DFT results

Task: estimate the r2SCAN result for BaSrCdAs2 in Cmc2_1 (biaxially strained by -1% in the (001) plane).
Answer: volume 30.3 Å³ per atom

Q: What does BLYP give for SrPdGa in P-6m2?
A: The volume is 26.5 Å³ per atom.

Q: What does HSE06 give for lead dioxide (PbO2) in I4/m?
A: The volume is 17.4 Å³ per atom.
Experiment gives PbO2 (P42/mnm) a volume of 13.87 Å³/atom (diffraction).

Q: What does HSE06 give for Na3TeO3F3 in R3 (at a pressure of 12 GPa)?
A: The volume is 11.4 Å³ per atom.

Q: What does PBEsol give for Ge2N2O in Cmc2_1?
A: The volume is 13.9 Å³ per atom.
In the lab, it shows a volume of 13.68 Å³/atom (diffraction).

Task: estimate the LDA result for GaMoO4F in P4/nmm (at a pressure of 12 GPa).
Answer: volume 11.7 Å³ per atom

Q: What does r2SCAN give for Li2LaAlO4 in I-42m (biaxially strained by +1.6% in the (110) plane)?
A: The volume is 11.4 Å³ per atom.

Q: What does PBEsol give for Pb4CdTeSe4 in I4/m?
A: The volume is 28.2 Å³ per atom.